Relaxed structures from a DFT study of interstitial Fe in HfO2 (Pca21)

They can include metastable forms and reference structures, such as a clean host or a free molecule. Learned potentials proposed many of the starting structures, and made any amorphous part.

A periodic cell (FeHf32O64, charge +3, net moment 5 μB), relaxed in HSE06:
97
Lattice="10.4923 0 0 5.2462 -10.0601 0 5.2462 0 -10.1175" pbc="T T T"
Hf 10.646 -8.858 -10.077
Hf 16.389 -8.862 -10.053
Hf 8.042 -1.341 -10.104
Hf 13.397 -1.221 -10.1
Fe 13.745 -8.654 -9.93
O 14.896 -9.926 -8.988
O 12.383 -9.816 -9.03
O 14.524 -4.857 -8.861
O 20.065 -10.02 -8.826
O 11.892 -5.172 -8.84
O 17.158 -5.166 -8.847
O 9.283 -4.791 -8.847
O 12.241 -0.053 -8.824
O 13.793 -7.29 -8.481
O 8.618 -7.213 -8.39
O 11.239 -2.794 -8.361
O 6.054 -2.723 -8.45
O 16.565 -7.813 -8.281
O 8.599 -2.153 -8.316
O 13.865 -2.242 -8.301
O 11.194 -7.831 -8.232
Hf 10.284 -6.18 -7.575
Hf 15.58 -6.187 -7.605
Hf 7.703 -3.844 -7.581
Hf 10.356 -1.188 -7.559
Hf 12.915 -3.845 -7.548
Hf 5.044 -1.299 -7.453
Hf 18.291 -8.786 -7.433
Hf 12.894 -8.695 -7.256
O 14.281 -9.923 -6.359
O 6.405 -0.122 -6.38
O 9.036 -9.941 -6.263
O 6.422 -5.233 -6.324
O 11.675 -5.227 -6.305
O 14.324 -4.855 -6.329
O 9.037 -4.846 -6.304
O 11.665 -0.155 -6.331
O 14.822 -7.327 -5.988
O 9.653 -7.277 -5.854
O 7.057 -2.818 -5.855
O 12.344 -2.865 -5.796
O 9.73 -2.207 -5.815
O 7.072 -7.861 -5.722
O 4.457 -2.231 -5.731
O 12.261 -7.824 -5.589
Hf 15.835 -8.891 -5.094
Hf 8.006 -1.206 -5.074
Hf 10.553 -8.904 -5.001
Hf 8.012 -6.188 -5.018
Hf 13.267 -6.14 -5.015
Hf 5.397 -3.889 -5.03
Hf 10.607 -3.865 -5.037
Hf 13.213 -1.22 -5.021
O 9.197 -9.887 -3.765
O 14.473 -9.874 -3.824
O 11.849 -5.251 -3.777
O 6.627 -5.204 -3.784
O 9.256 -4.872 -3.781
O 14.488 -4.845 -3.797
O 6.595 -0.217 -3.839
O 11.816 -0.211 -3.831
O 5.909 -7.882 -3.301
O 8.572 -7.227 -3.255
O 13.843 -7.209 -3.299
O 11.189 -2.853 -3.28
O 5.941 -2.847 -3.253
O 8.565 -2.176 -3.305
O 11.148 -7.953 -3.184
O 3.308 -2.178 -3.235
Hf 7.612 -8.918 -2.649
Hf 12.968 -8.916 -2.605
Hf 12.914 -3.872 -2.555
Hf 5.064 -6.21 -2.515
Hf 10.322 -6.248 -2.518
Hf 7.693 -3.822 -2.543
Hf 5.063 -1.174 -2.529
Hf 10.308 -1.16 -2.536
O 8.941 -9.879 -1.275
O 14.325 -9.848 -1.254
O 11.696 -5.252 -1.254
O 6.461 -5.175 -1.274
O 3.848 -4.803 -1.281
O 9.113 -4.846 -1.289
O 6.521 -0.228 -1.278
O 1.153 -0.147 -1.275
O 7.156 -7.762 -0.806
O 12.554 -7.798 -0.841
O 12.395 -2.907 -0.779
O 9.801 -2.209 -0.787
O 4.601 -7.145 -0.708
O 7.197 -2.871 -0.716
O 4.539 -2.155 -0.747
O 9.783 -7.326 -0.618
Hf 13.335 -6.122 -0.005
Hf 7.984 -5.967 -0.03
Hf 10.676 -3.867 -0.022
Hf 5.424 -3.815 -0.008

A periodic cell (FeHf32O64, charge +2, net moment 4 μB), relaxed in HSE06 with forces of up to 0.20 eV/Å left:
97
Lattice="10.4923 0 0 5.2462 -10.0601 0 5.2462 0 -10.1175" pbc="T T T"
Hf 18.547 -6.236 -10.116
O 14.516 -9.863 -8.857
O 19.81 -9.858 -8.875
O 17.154 -5.259 -8.855
O 11.897 -5.195 -8.879
O 9.249 -4.821 -8.888
O 14.517 -4.834 -8.877
O 11.833 -0.26 -8.889
O 6.672 -0.16 -8.87
O 16.356 -7.874 -8.373
O 11.27 -7.781 -8.411
O 13.803 -7.177 -8.305
O 5.95 -2.901 -8.345
O 11.17 -2.9 -8.307
O 8.549 -2.177 -8.33
O 13.808 -2.173 -8.343
O 8.623 -7.257 -8.209
Hf 13.009 -8.889 -7.573
Hf 17.902 -8.919 -7.62
Hf 15.551 -6.167 -7.599
Hf 10.349 -6.001 -7.626
Hf 7.68 -3.864 -7.608
Hf 12.955 -3.847 -7.604
Hf 5.06 -1.276 -7.587
Hf 10.273 -1.224 -7.6
Fe 10.012 -8.635 -7.33
O 11.478 -10.045 -6.388
O 8.869 -9.943 -6.424
O 14.236 -9.925 -6.298
O 6.474 -5.205 -6.332
O 11.728 -5.203 -6.33
O 9.101 -4.846 -6.343
O 14.345 -4.824 -6.336
O 11.562 -0.159 -6.337
O 7.124 -2.8 -5.851
O 17.609 -7.883 -5.805
O 9.851 -7.255 -5.833
O 15.036 -7.204 -5.816
O 12.4 -2.847 -5.811
O 4.534 -2.181 -5.793
O 9.777 -2.203 -5.773
O 12.457 -7.871 -5.729
Hf 8.038 -6.223 -5.092
Hf 13.322 -6.189 -5.056
Hf 5.423 -3.865 -5.066
Hf 13.271 -1.198 -5.055
Hf 15.866 -8.872 -5.023
Hf 10.685 -3.859 -5.043
Hf 8.067 -1.233 -5.003
Hf 10.773 -8.795 -4.798
O 9.321 -9.912 -3.826
O 14.564 -9.905 -3.767
O 6.679 -5.248 -3.816
O 11.912 -5.241 -3.797
O 9.275 -4.853 -3.817
O 14.551 -4.846 -3.797
O 6.725 -0.17 -3.79
O 11.927 -0.197 -3.817
O 8.678 -7.267 -3.356
O 13.879 -7.224 -3.267
O 6 -2.865 -3.285
O 11.235 -2.889 -3.258
O 3.356 -2.194 -3.259
O 8.617 -2.204 -3.257
O 5.994 -7.901 -3.244
O 11.289 -7.877 -3.087
Hf 7.74 -8.902 -2.574
Hf 13.043 -8.897 -2.472
Hf 5.103 -6.211 -2.529
Hf 10.329 -6.16 -2.515
Hf 7.715 -3.89 -2.541
Hf 12.984 -3.882 -2.524
Hf 5.101 -1.208 -2.536
Hf 10.368 -1.213 -2.534
O 9.118 -9.879 -1.295
O 14.402 -9.901 -1.261
O 11.752 -5.258 -1.263
O 6.494 -5.231 -1.28
O 3.87 -4.868 -1.27
O 9.112 -4.856 -1.285
O 1.274 -0.23 -1.303
O 6.507 -0.217 -1.291
O 7.195 -7.904 -0.778
O 4.551 -7.228 -0.731
O 9.785 -7.203 -0.742
O 1.936 -2.882 -0.728
O 7.174 -2.87 -0.74
O 4.552 -2.167 -0.737
O 9.803 -2.194 -0.734
O 12.463 -7.959 -0.635
Hf 5.477 -8.93 -0.109
Hf 10.641 -8.917 -0.067
Hf 8.05 -6.221 -0.004
Hf 10.685 -3.881 -0.023
Hf 5.434 -3.849 -0.04
Hf 2.799 -1.178 -0.013
Hf 8.055 -1.195 -0.021

A periodic cell (FeHf32O64, charge -2, net moment 2 μB), relaxed in HSE06 with forces of up to 0.16 eV/Å left:
97
Lattice="10.4923 0 0 5.2462 -10.0601 0 5.2462 0 -10.1175" pbc="T T T"
Hf 16.021 -8.914 -10.109
Hf 18.54 -6.215 -10.097
Hf 13.208 -6.097 -10.091
Hf 15.911 -3.863 -10.115
Hf 10.602 -3.806 -10.099
Hf 7.995 -1.101 -10.093
Hf 10.923 -8.849 -10.002
Fe 13.571 -8.477 -10.022
O 14.596 -9.964 -8.882
O 19.777 -9.868 -8.884
O 14.473 -4.811 -8.855
O 11.937 -0.213 -8.863
O 11.823 -5.254 -8.812
O 17.113 -5.255 -8.849
O 9.235 -4.823 -8.835
O 6.536 -0.427 -8.753
O 16.449 -7.919 -8.293
O 8.529 -7.164 -8.258
O 5.896 -2.954 -8.256
O 11.193 -2.889 -8.289
O 8.566 -2.209 -8.296
O 13.795 -2.183 -8.284
O 13.814 -7.143 -8.213
O 11.071 -7.972 -8.073
Hf 12.875 -8.91 -7.597
Hf 18.233 -8.912 -7.613
Hf 15.55 -6.215 -7.592
Hf 7.664 -3.87 -7.579
Hf 12.934 -3.882 -7.567
Hf 5.034 -1.207 -7.575
Hf 10.321 -1.214 -7.584
Hf 10.281 -6.191 -7.547
O 14.332 -9.912 -6.37
O 11.733 -0.234 -6.368
O 9.09 -9.894 -6.333
O 6.452 -5.253 -6.291
O 11.704 -5.235 -6.293
O 9.068 -4.848 -6.308
O 14.332 -4.845 -6.298
O 6.446 -0.214 -6.283
O 7.191 -7.935 -5.805
O 15.04 -7.217 -5.796
O 7.161 -2.887 -5.761
O 12.408 -2.886 -5.768
O 9.791 -2.191 -5.765
O 12.43 -7.901 -5.675
O 9.789 -7.183 -5.739
O 4.536 -2.211 -5.738
Hf 15.899 -8.927 -5.153
Hf 10.676 -8.876 -5.054
Hf 8.023 -1.18 -5.079
Hf 13.295 -1.203 -5.068
Hf 8.027 -6.233 -5.05
Hf 13.332 -6.224 -5.003
Hf 5.413 -3.899 -5.013
Hf 10.662 -3.876 -5.027
O 14.512 -9.88 -3.853
O 9.272 -9.903 -3.833
O 11.924 -5.235 -3.77
O 9.287 -4.865 -3.791
O 6.648 -0.209 -3.792
O 11.868 -0.242 -3.845
O 6.7 -5.237 -3.741
O 14.576 -4.892 -3.746
O 5.92 -7.92 -3.444
O 8.623 -7.257 -3.317
O 3.317 -2.194 -3.252
O 8.565 -2.18 -3.27
O 11.195 -7.916 -3.212
O 13.859 -7.212 -3.177
O 5.948 -2.853 -3.241
O 11.186 -2.889 -3.231
Hf 7.642 -8.897 -2.625
Hf 12.967 -8.919 -2.547
Hf 10.304 -6.224 -2.518
Hf 12.953 -3.876 -2.493
Hf 7.687 -3.833 -2.5
Hf 5.062 -1.169 -2.537
Hf 10.304 -1.169 -2.545
Hf 5.181 -6.338 -2.4
O 14.302 -9.935 -1.345
O 9.099 -9.826 -1.322
O 11.698 -5.246 -1.252
O 9.088 -4.83 -1.288
O 1.202 -0.203 -1.316
O 6.479 -0.225 -1.282
O 6.925 -7.518 -1.25
O 6.402 -5.071 -1.234
O 3.82 -4.86 -1.235
O 12.452 -7.9 -0.73
O 9.765 -7.197 -0.692
O 1.895 -2.868 -0.708
O 7.156 -2.831 -0.688
O 9.789 -2.191 -0.726
O 4.505 -2.147 -0.741
O 4.562 -7.197 -0.582
Hf 8.079 -1.152 -0.016

A periodic cell (FeHf32O64, charge +4, net moment 2 μB), relaxed in DD-RSH-CAM with forces of up to 0.10 eV/Å left:
97
Lattice="10.4923 0 0 5.2462 -10.0601 0 5.2462 0 -10.1175" pbc="T T T"
Hf 10.654 -8.852 -10.061
Hf 18.59 -6.122 -10.112
Hf 10.671 -3.802 -10.114
Hf 8.023 -1.363 -10.105
Hf 13.408 -1.229 -10.089
Hf 16.417 -8.842 -10.038
Fe 13.79 -8.671 -9.93
O 12.514 -9.714 -9.103
O 14.92 -9.859 -9.016
O 14.538 -4.926 -8.852
O 11.905 -5.154 -8.837
O 17.181 -5.14 -8.837
O 9.299 -4.799 -8.838
O 12.288 -0.021 -8.819
O 14.89 -0.005 -8.83
O 13.781 -7.426 -8.614
O 6.08 -2.691 -8.472
O 8.646 -7.239 -8.416
O 11.25 -2.77 -8.369
O 16.597 -7.78 -8.289
O 13.892 -2.278 -8.316
O 8.611 -2.139 -8.336
O 11.215 -7.827 -8.225
Hf 10.281 -6.193 -7.564
Hf 15.624 -6.176 -7.582
Hf 7.722 -3.828 -7.574
Hf 10.347 -1.177 -7.556
Hf 12.911 -3.842 -7.53
Hf 18.295 -8.762 -7.393
Hf 5.036 -1.329 -7.418
Hf 12.904 -8.673 -7.213
O 14.267 -9.948 -6.358
O 6.4 -0.099 -6.413
O 6.418 -5.213 -6.32
O 11.663 -5.216 -6.302
O 9.027 -4.861 -6.299
O 14.324 -4.874 -6.323
O 11.638 -0.131 -6.328
O 9.014 -9.962 -6.235
O 14.719 -7.386 -6.093
O 9.598 -7.313 -5.88
O 7.024 -2.799 -5.881
O 12.327 -2.855 -5.804
O 9.712 -2.22 -5.849
O 17.499 -7.821 -5.734
O 4.431 -2.241 -5.705
O 12.215 -7.808 -5.578
Hf 15.811 -8.889 -5.085
Hf 7.997 -1.218 -5.07
Hf 10.533 -8.907 -4.987
Hf 8.007 -6.188 -5.008
Hf 13.245 -6.137 -5.008
Hf 5.386 -3.886 -5.021
Hf 10.598 -3.854 -5.035
Hf 13.192 -1.233 -4.989
O 6.592 -0.213 -3.852
O 14.466 -9.886 -3.824
O 6.627 -5.187 -3.783
O 11.842 -5.242 -3.772
O 9.262 -4.883 -3.781
O 14.479 -4.849 -3.799
O 11.807 -0.185 -3.832
O 9.199 -9.899 -3.71
O 5.923 -7.862 -3.293
O 8.58 -7.233 -3.267
O 13.866 -7.222 -3.334
O 5.957 -2.846 -3.259
O 11.206 -2.836 -3.301
O 8.576 -2.196 -3.329
O 11.151 -7.946 -3.188
O 3.315 -2.177 -3.212
Hf 7.601 -8.906 -2.646
Hf 12.969 -8.913 -2.606
Hf 5.058 -6.195 -2.513
Hf 10.33 -6.241 -2.531
Hf 12.91 -3.869 -2.547
Hf 7.709 -3.825 -2.533
Hf 5.1 -1.204 -2.533
Hf 10.302 -1.161 -2.529
O 6.467 -5.178 -1.266
O 9.11 -4.877 -1.282
O 3.847 -4.81 -1.276
O 6.502 -0.203 -1.282
O 1.129 -0.138 -1.273
O 14.308 -9.866 -1.249
O 8.862 -9.797 -1.175
O 11.68 -5.251 -1.246
O 12.559 -7.777 -0.863
O 12.375 -2.912 -0.788
O 9.782 -2.237 -0.811
O 7.248 -7.808 -0.749
O 4.628 -7.152 -0.722
O 7.178 -2.858 -0.734
O 4.518 -2.132 -0.749
O 9.752 -7.408 -0.6
Hf 7.975 -5.973 -0.027
Hf 10.672 -3.867 -0.008

A periodic cell (FeHf32O64, charge +4, net moment 4 μB), relaxed in DD-RSH-CAM with forces of up to 0.26 eV/Å left:
97
Lattice="10.4923 0 0 5.2462 -10.0601 0 5.2462 0 -10.1175" pbc="T T T"
Hf 18.608 -6.095 -10.113
Hf 7.964 -1.389 -10.068
Hf 13.397 -1.226 -10.074
Hf 10.634 -8.878 -10.048
Hf 16.491 -8.778 -10.017
Fe 13.798 -8.705 -9.946
O 12.389 -9.83 -9.021
O 14.909 -9.817 -9.038
O 17.537 -10.057 -8.802
O 11.918 -5.141 -8.834
O 17.191 -5.127 -8.836
O 14.549 -4.918 -8.846
O 9.312 -4.789 -8.832
O 14.851 -0.002 -8.821
O 13.797 -7.416 -8.604
O 6.121 -2.659 -8.513
O 8.647 -7.234 -8.438
O 11.272 -2.743 -8.385
O 11.217 -7.809 -8.255
O 16.613 -7.76 -8.255
O 13.913 -2.293 -8.333
O 8.636 -2.144 -8.323
Hf 10.281 -6.191 -7.567
Hf 15.614 -6.17 -7.567
Hf 7.723 -3.827 -7.564
Hf 12.916 -3.836 -7.525
Hf 10.352 -1.182 -7.535
Hf 5.058 -1.317 -7.441
Hf 18.318 -8.733 -7.348
Hf 12.866 -8.7 -7.247
O 14.254 -9.945 -6.37
O 6.383 -0.103 -6.369
O 6.413 -5.202 -6.315
O 11.65 -5.212 -6.301
O 9.025 -4.869 -6.289
O 14.31 -4.876 -6.318
O 11.632 -0.11 -6.328
O 9.015 -9.98 -6.231
O 14.74 -7.371 -6.069
O 9.553 -7.361 -5.936
O 7.019 -2.787 -5.891
O 9.716 -2.223 -5.854
O 12.312 -2.841 -5.82
O 17.494 -7.814 -5.702
O 4.426 -2.264 -5.748
O 12.194 -7.796 -5.621
Hf 15.799 -8.882 -5.085
Hf 7.992 -1.213 -5.071
Hf 10.534 -8.912 -4.978
Hf 8.011 -6.185 -4.989
Hf 13.245 -6.151 -5.011
Hf 5.381 -3.881 -5.013
Hf 10.598 -3.865 -5.024
Hf 13.204 -1.243 -4.991
O 14.466 -9.894 -3.823
O 6.632 -5.19 -3.775
O 11.853 -5.242 -3.774
O 9.27 -4.897 -3.767
O 14.485 -4.859 -3.798
O 6.597 -0.22 -3.834
O 11.807 -0.199 -3.839
O 9.205 -9.909 -3.708
O 13.875 -7.24 -3.351
O 5.923 -7.871 -3.281
O 8.589 -7.252 -3.273
O 5.954 -2.842 -3.259
O 11.211 -2.834 -3.309
O 8.58 -2.21 -3.346
O 11.17 -7.937 -3.218
O 3.331 -2.197 -3.24
Hf 7.594 -8.928 -2.663
Hf 12.969 -8.92 -2.609
Hf 12.912 -3.877 -2.558
Hf 10.339 -6.268 -2.492
Hf 5.062 -6.199 -2.512
Hf 7.71 -3.828 -2.531
Hf 5.09 -1.204 -2.503
Hf 10.295 -1.171 -2.529
O 6.478 -5.186 -1.259
O 9.107 -4.86 -1.272
O 3.86 -4.797 -1.278
O 6.48 -0.174 -1.264
O 1.102 -0.123 -1.284
O 8.825 -9.855 -1.203
O 14.289 -9.87 -1.245
O 11.695 -5.236 -1.248
O 12.589 -7.742 -0.889
O 12.356 -2.905 -0.821
O 7.162 -2.837 -0.754
O 9.77 -2.237 -0.813
O 7.255 -7.824 -0.743
O 9.826 -7.362 -0.652
O 4.645 -7.152 -0.723
O 4.495 -2.137 -0.733
Hf 7.994 -5.968 -0.007
Hf 10.672 -3.868 -0.014
Hf 5.433 -3.791 -0.001

A periodic cell (FeHf32O64, charge +3, net moment 1 μB), relaxed in DD-RSH-CAM:
97
Lattice="10.4923 0 0 5.2462 -10.0601 0 5.2462 0 -10.1175" pbc="T T T"
Hf 10.656 -8.858 -10.071
Hf 16.33 -8.867 -10.072
Hf 18.575 -6.139 -10.111
Hf 10.667 -3.815 -10.114
Hf 13.391 -1.221 -10.1
Fe 13.751 -8.657 -9.915
O 12.434 -9.767 -9.08
O 14.873 -9.874 -8.975
O 14.532 -4.887 -8.856
O 20.067 -10.029 -8.829
O 11.9 -5.164 -8.839
O 17.171 -5.152 -8.843
O 9.291 -4.808 -8.843
O 12.219 -0.056 -8.838
O 13.776 -7.348 -8.523
O 8.625 -7.224 -8.388
O 11.234 -2.788 -8.361
O 6.044 -2.724 -8.435
O 16.571 -7.803 -8.31
O 13.862 -2.251 -8.31
O 8.597 -2.145 -8.339
O 11.187 -7.836 -8.236
Hf 10.287 -6.188 -7.564
Hf 15.596 -6.194 -7.596
Hf 7.711 -3.831 -7.579
Hf 10.341 -1.174 -7.566
Hf 12.911 -3.845 -7.539
Hf 18.275 -8.796 -7.447
Hf 5.022 -1.31 -7.438
Hf 12.893 -8.72 -7.286
O 6.393 -0.121 -6.399
O 9.018 -9.944 -6.255
O 14.272 -9.926 -6.345
O 6.417 -5.22 -6.328
O 11.668 -5.211 -6.304
O 9.03 -4.853 -6.304
O 14.315 -4.867 -6.329
O 11.647 -0.143 -6.332
O 14.829 -7.323 -5.989
O 7.05 -2.814 -5.859
O 9.656 -7.271 -5.843
O 12.336 -2.853 -5.8
O 9.722 -2.21 -5.836
O 17.555 -7.85 -5.745
O 4.443 -2.234 -5.722
O 12.264 -7.826 -5.62
Hf 15.837 -8.881 -5.078
Hf 8.005 -1.212 -5.066
Hf 10.556 -8.896 -5
Hf 8.012 -6.193 -5.021
Hf 13.259 -6.149 -5.014
Hf 5.394 -3.889 -5.03
Hf 10.607 -3.855 -5.036
Hf 13.203 -1.22 -5.004
O 14.484 -9.885 -3.817
O 6.635 -5.19 -3.788
O 11.855 -5.238 -3.774
O 9.266 -4.879 -3.783
O 14.493 -4.851 -3.798
O 6.608 -0.202 -3.846
O 11.831 -0.186 -3.824
O 9.215 -9.896 -3.745
O 5.934 -7.867 -3.29
O 8.583 -7.228 -3.266
O 13.857 -7.216 -3.309
O 5.957 -2.841 -3.264
O 11.204 -2.842 -3.29
O 8.579 -2.188 -3.313
O 11.164 -7.938 -3.199
O 3.315 -2.176 -3.223
Hf 7.633 -8.908 -2.626
Hf 12.975 -8.91 -2.596
Hf 5.066 -6.201 -2.511
Hf 10.324 -6.241 -2.523
Hf 12.919 -3.869 -2.542
Hf 7.704 -3.826 -2.535
Hf 5.085 -1.19 -2.533
Hf 10.315 -1.162 -2.528
O 14.323 -9.862 -1.252
O 6.465 -5.177 -1.268
O 9.109 -4.865 -1.283
O 3.842 -4.821 -1.274
O 6.516 -0.214 -1.289
O 1.154 -0.148 -1.278
O 8.933 -9.826 -1.214
O 11.684 -5.245 -1.25
O 7.207 -7.796 -0.764
O 12.532 -7.805 -0.837
O 12.388 -2.898 -0.775
O 4.538 -2.152 -0.756
O 9.79 -2.22 -0.794
O 4.604 -7.16 -0.72
O 7.185 -2.864 -0.727
O 9.729 -7.371 -0.612
Hf 7.991 -5.999 -0.02
Hf 10.675 -3.863 -0.008
Hf 2.803 -1.319 -0.005

A periodic cell (FeHf32O64, charge +3, net moment 5 μB), relaxed in DD-RSH-CAM with forces of up to 0.12 eV/Å left:
97
Lattice="10.4923 0 0 5.2462 -10.0601 0 5.2462 0 -10.1175" pbc="T T T"
Hf 10.645 -8.857 -10.072
Hf 16.387 -8.865 -10.057
Hf 18.581 -6.13 -10.112
Hf 10.668 -3.813 -10.115
Hf 8.042 -1.346 -10.109
Hf 13.399 -1.223 -10.097
Fe 13.742 -8.657 -9.926
O 14.898 -9.915 -8.984
O 12.395 -9.807 -9.043
O 14.529 -4.872 -8.861
O 20.065 -10.026 -8.829
O 11.901 -5.157 -8.838
O 17.165 -5.156 -8.845
O 9.29 -4.805 -8.843
O 12.239 -0.048 -8.832
O 13.785 -7.308 -8.488
O 8.628 -7.221 -8.389
O 11.243 -2.785 -8.365
O 6.055 -2.72 -8.446
O 16.576 -7.802 -8.298
O 8.603 -2.161 -8.332
O 13.872 -2.25 -8.311
O 11.196 -7.83 -8.238
Hf 10.286 -6.187 -7.565
Hf 15.581 -6.194 -7.598
Hf 7.704 -3.841 -7.574
Hf 10.351 -1.183 -7.56
Hf 12.915 -3.838 -7.536
Hf 18.287 -8.789 -7.436
Hf 5.039 -1.299 -7.449
Hf 12.887 -8.705 -7.253
O 6.395 -0.112 -6.382
O 9.026 -9.945 -6.261
O 14.268 -9.929 -6.349
O 6.412 -5.222 -6.323
O 11.668 -5.213 -6.304
O 9.029 -4.857 -6.302
O 14.314 -4.866 -6.327
O 11.653 -0.142 -6.334
O 14.817 -7.333 -5.992
O 7.049 -2.811 -5.861
O 9.65 -7.277 -5.85
O 12.332 -2.853 -5.804
O 9.717 -2.215 -5.829
O 17.556 -7.852 -5.74
O 4.449 -2.234 -5.738
O 12.257 -7.819 -5.603
Hf 15.832 -8.885 -5.086
Hf 8.003 -1.212 -5.063
Hf 10.551 -8.898 -4.993
Hf 8.01 -6.192 -5.016
Hf 13.264 -6.143 -5.009
Hf 5.391 -3.885 -5.027
Hf 10.605 -3.859 -5.031
Hf 13.21 -1.224 -5.016
O 9.203 -9.896 -3.763
O 14.482 -9.884 -3.818
O 6.636 -5.191 -3.784
O 11.856 -5.242 -3.772
O 9.264 -4.882 -3.779
O 14.496 -4.856 -3.793
O 6.604 -0.203 -3.839
O 11.826 -0.197 -3.833
O 5.925 -7.871 -3.311
O 8.581 -7.236 -3.266
O 13.856 -7.218 -3.309
O 5.952 -2.837 -3.263
O 11.202 -2.843 -3.289
O 8.578 -2.186 -3.312
O 11.16 -7.944 -3.191
O 3.316 -2.183 -3.239
Hf 7.616 -8.915 -2.646
Hf 12.975 -8.915 -2.6
Hf 5.07 -6.211 -2.505
Hf 10.325 -6.25 -2.51
Hf 12.92 -3.872 -2.549
Hf 7.696 -3.819 -2.537
Hf 5.067 -1.176 -2.525
Hf 10.314 -1.161 -2.529
O 8.933 -9.878 -1.264
O 14.324 -9.861 -1.253
O 6.46 -5.165 -1.267
O 11.689 -5.243 -1.25
O 9.105 -4.854 -1.284
O 3.842 -4.817 -1.275
O 6.519 -0.217 -1.282
O 1.152 -0.139 -1.279
O 7.164 -7.763 -0.803
O 12.546 -7.8 -0.841
O 12.388 -2.902 -0.783
O 4.53 -2.163 -0.755
O 9.795 -2.218 -0.794
O 4.595 -7.155 -0.716
O 7.188 -2.862 -0.724
O 9.774 -7.341 -0.619
Hf 7.981 -5.966 -0.022
Hf 10.676 -3.864 -0.01

A periodic cell (FeHf32O64, charge +2, net moment 4 μB), relaxed in DD-RSH-CAM with forces of up to 0.15 eV/Å left:
97
Lattice="10.4923 0 0 5.2462 -10.0601 0 5.2462 0 -10.1175" pbc="T T T"
Hf 18.549 -6.247 -10.111
O 14.541 -9.876 -8.857
O 19.873 -9.908 -8.888
O 11.91 -5.186 -8.875
O 17.169 -5.245 -8.86
O 9.271 -4.844 -8.887
O 14.531 -4.84 -8.882
O 11.86 -0.23 -8.891
O 6.714 -0.137 -8.888
O 16.357 -7.852 -8.394
O 11.274 -7.766 -8.429
O 5.973 -2.889 -8.379
O 8.567 -2.197 -8.359
O 13.825 -2.189 -8.361
O 13.815 -7.185 -8.334
O 11.188 -2.877 -8.335
O 8.618 -7.29 -8.248
Hf 13.007 -8.877 -7.581
Hf 17.876 -8.89 -7.593
Hf 15.548 -6.161 -7.598
Hf 10.362 -6.019 -7.622
Hf 7.691 -3.863 -7.608
Hf 12.95 -3.839 -7.599
Hf 5.07 -1.307 -7.59
Hf 10.27 -1.23 -7.597
Fe 10.005 -8.674 -7.366
O 11.437 -10.012 -6.422
O 8.836 -9.931 -6.413
O 14.2 -9.945 -6.307
O 6.456 -5.18 -6.337
O 11.71 -5.179 -6.332
O 9.083 -4.864 -6.347
O 14.327 -4.836 -6.339
O 11.522 -0.126 -6.339
O 9.839 -7.267 -5.863
O 7.099 -2.772 -5.885
O 12.441 -7.853 -5.758
O 17.577 -7.847 -5.814
O 15.016 -7.215 -5.84
O 12.381 -2.821 -5.837
O 4.513 -2.198 -5.82
O 9.759 -2.221 -5.801
Hf 8.044 -6.22 -5.085
Hf 13.32 -6.201 -5.052
Hf 5.421 -3.859 -5.061
Hf 13.267 -1.198 -5.056
Hf 15.854 -8.855 -5.005
Hf 10.684 -3.848 -5.04
Hf 8.067 -1.241 -5.004
Hf 10.754 -8.788 -4.812
O 9.334 -9.92 -3.818
O 14.572 -9.92 -3.77
O 6.699 -5.228 -3.818
O 11.932 -5.22 -3.798
O 9.296 -4.864 -3.817
O 14.571 -4.86 -3.797
O 6.733 -0.153 -3.812
O 11.941 -0.174 -3.826
O 8.692 -7.28 -3.383
O 6.008 -7.885 -3.257
O 13.898 -7.243 -3.295
O 11.253 -2.867 -3.285
O 6.019 -2.846 -3.31
O 3.375 -2.208 -3.29
O 8.635 -2.221 -3.282
O 11.307 -7.852 -3.133
Hf 7.749 -8.896 -2.573
Hf 13.038 -8.892 -2.479
Hf 5.106 -6.213 -2.523
Hf 10.337 -6.165 -2.514
Hf 7.722 -3.879 -2.537
Hf 12.991 -3.871 -2.523
Hf 5.105 -1.216 -2.532
Hf 10.372 -1.22 -2.534
O 9.109 -9.888 -1.291
O 14.39 -9.907 -1.265
O 6.481 -5.213 -1.279
O 11.738 -5.242 -1.268
O 3.856 -4.88 -1.27
O 9.101 -4.866 -1.287
O 1.266 -0.215 -1.316
O 6.497 -0.202 -1.301
O 7.186 -7.887 -0.801
O 4.539 -7.244 -0.759
O 9.773 -7.218 -0.772
O 1.922 -2.863 -0.758
O 7.163 -2.85 -0.762
O 4.542 -2.185 -0.767
O 9.789 -2.207 -0.762
O 12.443 -7.935 -0.677
Hf 5.485 -8.926 -0.116
Hf 10.64 -8.916 -0.069
Hf 8.052 -6.223 -0.005
Hf 10.685 -3.878 -0.033
Hf 5.432 -3.841 -0.034
Hf 2.799 -1.181 -0.012
Hf 8.06 -1.194 -0.015
